WTiC$_2$ (P3m1, No. 156), at the lattice parameters of WSiC$_2$ by SCAN → DOS within ~0.2 eV of E$_F$ 0.580 states/eV per atom, mean carrier speed at the Fermi energy 3.610 10⁵ m/s
AuInTe$_2$ (P3m1, No. 156) by PBEsol → volume 32.9 Å^3/atom
anti-Th3P4-type La$_4$Sb$_3$, -2.4% strain along the [111] axis, no transverse cell relaxation by PBE → DOS within ~0.4 eV of E$_F$ 0.931 states/eV per atom, strain energy 5.212 meV/atom, applied uniaxial stress (σ > 0 for tension) -2.191 GPa
ordered Li$_3$P$_{0.5}$As$_{0.5}$ (P-6m2, No. 187), biaxially strained by +1.5% in the (10-10) plane by PBE → cell parameter along the c axis 7.817 Å, D$_{calc}$ 1.923 g/cm^3, mean nearest-neighbor separation 2.525 Å, shortest As–neighbor distance in the first coordination shell 2.490 Å, maximum distance from As to its first-shell neighbors 2.852 Å, out-of-plane strain normal to (10-10) -0.402 %
ordered Sn$_{0.75}$Si$_{0.25}$O$_2$ (R-3, No. 148) by r2SCAN → harmonic mean of the directional hole effective masses 2.201 m0
VO$_2$ (Pmc2$_1$, No. 26) by revTPSS (remark: not the ground state) → volume 10.8 Å^3/atom; vs experiment: VO2 (P21/c): volume 9.84 Å³/atom (diffraction)
ordered Cd$_{0.125}$Zn$_{0.875}$Te (R3m, No. 160), biaxially strained by +2% in the (0001) plane by PET-OMAD-S (machine-learned potential) → strain energy 6.500 meV/atom, mean in-plane stress σ$_∥$ (positive = tensile) 1.775 GPa
Y$_2$In$_3$GaN$_6$ (Cm, No. 8) by LDA → electron band mass 0.24 m0